Calculated properties

According to DFT (PBE), the (010) surface of NaLiS2 in C2/m (6.9 Å film) has a valence band maximum below the vacuum level of 4.52 eV.
According to DFT (PBEsol), the Rh2O3(II)-type alumina (010) surface (thickness t = 9.6 Å) has a valence band maximum below the vacuum level of 6.43 eV.
According to hybrid DFT (HSE06), a two-dimensional (2D) nanosheet of chromium triiodide has a valence band maximum below the vacuum level of 6.52 eV.
According to rev-vdW-DF2, a two-dimensional (2D) nanosheet of 1T-tin diselenide in No. 164 (thickness of 4 layers) has a valence band maximum below the vacuum level of 6.04 eV.
According to r2SCAN+rVV10, a sheet of MoO3-II in P21/m (2 layers) has a valence band maximum below the vacuum level of 8.85 eV. Experiment gives MoO3 (Pnma) an ionisation energy of 9.5 eV.
According to DFT (PBE), the InAlPAs (112̄0) surface in No. 156 (thickness t = 8.2 Å) has a valence band maximum below the vacuum level of 5.30 eV.
At the DFT (PBE) level, the β-tin nitride (0001) surface in No. 176 (thickness t = 6.9 Å) shows a valence band maximum below the vacuum level of 5.81 eV. Measurements on Sn3N4 (Fd-3m) find an ionisation energy of 5.9 eV (film).
According to hybrid DFT (HSE06), a film with its surfaces parallel to the (010) planes of YScInN₃ (with a thickness of about 7 Å, orientation given in the ordered crystal's own axes) has a valence band maximum below the vacuum level of 4.47 eV.
According to DFT (r2SCAN), the (001) surface of rock-salt CsCl in Fm-3m (14.2 Å film) has a valence band maximum below the vacuum level of 6.06 eV. In experiments on CsCl (Pm-3m), the ionisation energy is 7.71 eV (photoelectric threshold).
According to DFT (PBE), the clinopyroxene magnesium metagermanate (001) surface in No. 15 (thickness t = 7.7 Å) has a valence band maximum below the vacuum level of 6.41 eV.
According to PBE+D3(BJ), a two-dimensional (2D) nanosheet of WSSe in No. 160 (thickness of 4 layers) (remark: doubtful) has a valence band maximum below the vacuum level of 5.58 eV.
At the hybrid DFT (HSE06) level, a two-dimensional (2D) nanosheet of BiSbSe₃ in No. 160 (thickness of 2 layers) (remark: doubtful) shows a valence band maximum below the vacuum level of 5.70 eV.
According to DFT (PBEsol), the (100) surface of AlTaO4 in C2/m (11.6 Å film) has a valence band maximum below the vacuum level of 7.71 eV.
At the DFT (PBEsol) level, a two-dimensional (2D) nanosheet of alpha-molybdenum trichloride (number of layers: 1) shows a valence band maximum below the vacuum level of 5.30 eV.
According to PBE+D3, a two-dimensional (2D) nanosheet of BiSbSeTe₂ in No. 11 (thickness of 2 layers) has a valence band maximum below the vacuum level of 5.00 eV.
According to r2SCAN+D3(BJ), the strontium disilicide (112̄0) surface in No. 166 (thickness t = 5.8 Å) has a valence band maximum below the vacuum level of 2.09 eV.